As measured, Zr2Ag (I4/mmm) has a volume of 21.08 Å³/atom (diffraction). Within PET-MAD (a learned potential that was trained on r2SCAN), at its own relaxed structure and not DFT's, Zr2Ag (I4/mmm) is found to have a cell volume per atom of 21 Å³/atom. When NiMn (P4/mmm) is measured, the volume is 11.89 Å³/atom (diffraction). Within revPBE+D3, NiMn (P4/mmm, no. 123) is found to have a cell volume per atom of 11 Å³/atom. As measured, SrLiBO3 (P21/c) has a volume of 11.64 Å³/atom (diffraction). Within HSE06, SrLiBO3 (P21/c, no. 14) is found to have a cell volume per atom of 12 Å³/atom. In experiments on SrSO4 (Pnma), the volume is 12.79 Å³/atom (diffraction). Within r2SCAN+D4, celestine (SrSO4) (Pnma) is found to have a cell volume per atom of 13 Å³/atom. In the lab, CoKF3 (Pm-3m) shows a volume of 13.49 Å³/atom (diffraction). Within vdW-DF2, perovskite CoKF3 (Pm-3m, no. 221) is found to have a cell volume per atom of 14 Å³/atom. As measured, KBaB5O9 (P21/c) has a volume of 12.29 Å³/atom (296 K, diffraction). KBaB5O9 (P21/c) was studied in r2SCAN+D3, where its cell volume per atom equals 12 Å³/atom. Measurements on HfRh3 (Pm-3m) find a volume of 14.96 Å³/atom (diffraction). HfRh3 (Pm-3m) was studied in r2SCAN+D3, where its cell volume per atom equals 15 Å³/atom. In experiments on LiAlPO5H (P-1), the volume is 8.90 Å³/atom (diffraction). Within PBE0, montebrasite (LiAlPO5H) is found to have a cell volume per atom of 9 Å³/atom. In the lab, HgTe (F-43m) shows a volume of 33.70 Å³/atom (diffraction). HgTe (F-43m) was studied in PBE, where its cell volume per atom equals 37 Å³/atom. As measured, Si (Fd-3m) has a volume of 20.02 Å³/atom (diffraction). Within r2SCAN, at 300 K with vibrations, Si-I is found to have a cell volume per atom of 20 Å³/atom. Experimentally, SiP2 (Pa-3) has a volume of 15.36 Å³/atom (diffraction). pyrite-type SiP2 (Pa-3, no. 205) was studied in PBEsol, where its cell volume per atom equals 15 Å³/atom. In the lab, Zn2GeO4 (R-3) shows a volume of 13.41 Å³/atom (diffraction). Zn2GeO4 (R-3) was studied in r2SCANh, where its cell volume per atom equals 13 Å³/atom. In experiments on Si2ON2 (Cmc21), the volume is 11.70 Å³/atom (diffraction). Si2ON2 (Cmc21) was studied in AM05, where its cell volume per atom equals 12 Å³/atom. When GeP (C2/m) is measured, the volume is 20.75 Å³/atom (90 K, diffraction). monoclinic GeP (C2/m) was studied in PBE0 (remark: it relaxed far from the starting structure), where its cell volume per atom equals 24 Å³/atom. Experimentally, ZnFe2O4 (Fd-3m) has a volume of 10.74 Å³/atom (diffraction). Within r2SCAN+U, at 300 K with vibrations, spinel ZnFe2O4 (Fd-3m) is found to have a cell volume per atom of 11 Å³/atom. When K2B4O7 (P-1) is measured, the volume is 11.92 Å³/atom (diffraction). Within HSE06, K2B4O7 (P-1, no. 2) is found to have a cell volume per atom of 12 Å³/atom. Within r2SCANh, filled skutterudite CeFe4P12 (Im-3) is found to have a cell volume per atom of 14 Å³/atom. Within rev-vdW-DF2, α-CuN3 is found to have a cell volume per atom of 13 Å³/atom. Measurements on Sn2ZnK2Se6 (P4/ncc) find a volume of 29.55 Å³/atom (293 K, diffraction). Sn2ZnK2Se6 (P4/ncc, no. 130) was studied in BLYP (remark: it relaxed far from the starting structure), where its cell volume per atom equals 36 Å³/atom. NiLuSi3 (Cmmm, no. 65) was studied in RPBE, where its cell volume per atom equals 16 Å³/atom. Experimentally, ErSi (Cmcm) has a volume of 20.52 Å³/atom (diffraction). Within revPBE+D3, ErSi (Cmcm, no. 63) is found to have a cell volume per atom of 20 Å³/atom. In experiments on Mn2ZnAs2 (P-3m1), the volume is 19.13 Å³/atom (diffraction). Within optB86b-vdW, Mn2ZnAs2 (P-3m1) is found to have a cell volume per atom of 17 Å³/atom. In the lab, Pb5S2I6 (C2/m) shows a volume of 35.26 Å³/atom (diffraction). Pb5S2I6 (C2/m) was studied in vdW-DF-cx, where its cell volume per atom equals 35 Å³/atom. As measured, TiNiSb (F-43m) has a volume of 16.87 Å³/atom (diffraction). TiNiSb (F-43m) was studied in rev-vdW-DF2, where its cell volume per atom equals 17 Å³/atom.